DFT results

| compound | symmetry | case | theory | remark | result | experiment |
|---|---|---|---|---|---|---|
| NiAs-type NiPo | - | (10-10) surface plane, 3.6 Å film | DFT (r2SCAN) | - | surface energy 0.50 J/m2 | - |
| LiC2HO2 | P-1 | (010) surface plane, 4.7 Å film | r2SCAN+rVV10 | - | ionization energy 6.50 eV | - |
| hexagonal La2O2S | - | - | DFT (r2SCAN) | - | volume 19.8 Å³/atom | volume 19.70 Å³/atom (diffraction) |
| Ca2Ir2O7 | I41/amd | S_{O} (next to 2 Ir), 1 in 28 | r2SCAN+D3(BJ)-ATM | - | substitution energy 2.65 eV | - |
| In3Ga4As2Sb5 | P1 | Ge substituting for As (next to 3 Ga and 1 In), 1 in 4 | DFT (PBEsol) | doubtful | substitution energy 0.65 eV | - |
| CoNi3 | P4/mmm | (110) surface plane, 3.5 Å film | PBEsol+SOC | - | net moment 0.99 μB/atom | - |
| LaY4Al5 | P4/mmm | - | PET-OMat-S (machine-learned potential) | - | elastic constant C44 62.48 GPa; Poisson's ratio (Hill average) 0.277; longitudinal speed of sound in a polycrystal 4.888 km/s; transverse speed of sound in a polycrystal 2.714 km/s; elastic Debye temperature 311.5 K | - |
| W2B | I4/mcm | Zn substituting for W, 1 in 16 | DFT (PBEsol) | - | substitution energy 1.40 eV | - |